DFT results

BaSnS₂ [P2₁/c, no. 14]; PBEsol; formation enthalpy -1.34 eV atom⁻¹
ZnBr₂ [I4₁/acd, no. 142]; HSEsol; formation enthalpy -1.04 eV atom⁻¹; vs observed: formation enthalpy = -328 kJ/mol (298 K)
YAP (YAlO₃); PBE0; cell volume per atom 10.1 Å³ per atom; vs observed: YAlO3 (P63/mmc): volume = 12.34 Å³/atom (diffraction)
triclinic CuWO₄ [P1̄, no. 2]; PBE0; formation enthalpy -1.67 eV atom⁻¹; vs observed: formation enthalpy = -1105 kJ/mol (298 K)
C15 LaPt₂; vdW-DF2; net spin moment 0.00 μB/atom
NiAs-type PtSn [P63/mmc]; MACE-MPA-0 (a learned potential that was trained on PBE), at its own relaxed structure and not DFT's; formation enthalpy -0.59 eV atom⁻¹; vs observed: formation enthalpy = -117 kJ/mol (give or take 0.022, at 298 K, by direct calorimetry)
Heusler Co₂TiSi; rev-vdW-DF2; cell parameter a 5.720 Å; vs observed: a = 5.744 Å (powder XRD)
SrGa₂S₄ [Fddd, no. 70]; revPBE; formation enthalpy -1.14 eV atom⁻¹
CdSnP₂ chalcopyrite; LDA; longitudinal sound velocity 4.74 km/s; transverse acoustic velocity 2.53 km/s; T_Debye 287 K; vs observed: Debye temperature = 264 K (chalcopyrite)
rutile OsO₂; RPBE; local spin moment on Os 0.00 μB
CoP₃ [Im3̄, no. 204]; optB86b-vdW; shear modulus (isotropic average) 120 GPa; isotropic Young's modulus 285 GPa; Poisson coefficient ν in the isotropic approximation 0.190; elastic tensor component C11 326 GPa; elastic tensor component C12 67.2 GPa; elastic tensor component C13 67.2 GPa
corundum-type Mg₄Nb₂O₉; HSE06 (remark: of the electrons alone, at long wavelengths); optical index n 1.91; birefringence magnitude 0.0205
YAG (Y₃Al₅O₁₂) [Ia3̄d, no. 230]; PBE; formation enthalpy -3.25 eV atom⁻¹; vs observed: formation enthalpy = -7177 kJ/mol (298 K, calorimetry)
trigonal Cs₃Sb₂Cl₉ [P321, no. 150]; HSE06, corrected for spin-orbit coupling; computed energy gap 2.78 eV; vs observed: band gap = 2.96 eV (powder, diffuse reflectance)
hedenbergite (CaFeSi₂O₆); optB86b-vdW; elastic tensor component C33 244 GPa; elastic tensor component C44 47.8 GPa; elastic tensor component C66 67.9 GPa
beta-Ga₂O₃; r²SCAN+rVV10; cell parameter a 12.205 Å; cell parameter along the b axis 3.033 Å; unit-cell parameter c 5.797 Å; beta 103.82 deg; vs observed: a = 4.982, c = 13.433 Å (298 K, on the paper's own axes)
rock-salt LiI; r2SCAN; electronic part of the relative permittivity (εel) 3.81; vs observed: electronic permittivity = 3.82 (square of refractive index, labelled sodium D line)
diaspore (AlO(OH)) [Pnma, no. 62]; BEEF-vdW; formation enthalpy -2.26 eV atom⁻¹; vs observed: formation enthalpy = -1000 kJ/mol (evaluated fit to measured solubilities and phase equilibria)
zero-dimensional perovskite Cs₄PbBr₆; PBE (remark: without LO-TO splitting); maximum zone-center phonon frequency (no LO-TO splitting) 115 cm⁻¹; vs observed: Cs4PbBr6 (R-3c): highest zone-centre phonon = 126 cm⁻¹ (film, Raman spectroscopy)
alpha-Sn [Fd3̄m, no. 227]; PBEsol; cell volume per atom 34.9 Å³ per atom; vs observed: volume = 34.19 Å³/atom (diffraction)
PbCl2-type ThS₂ [Pnma, no. 62]; RPBE; cell parameter a 7.323 Å; cell parameter along the b axis 4.354 Å; unit-cell parameter c 8.708 Å; vs observed: a = 7.267, b = 4.273, c = 8.615 Å (diffraction, on the paper's own axes)
cubic CrN; PBE; local spin moment on Cr 2.06 μB; vs observed: ordered moment = 2.4 μB (for Cr, in the orthorhombic phase below the Néel point, by neutron diffraction)
Na2SrGeS4 [R3c]; MS2; cell parameter a 23.603 Å; unit-cell parameter c 6.930 Å; vs observed: a = 23.543, c = 6.946 Å (296 K, diffraction)
marcasite-type RuAs₂ [Pnnm, no. 58]; optB88-vdW; formation enthalpy -0.36 eV atom⁻¹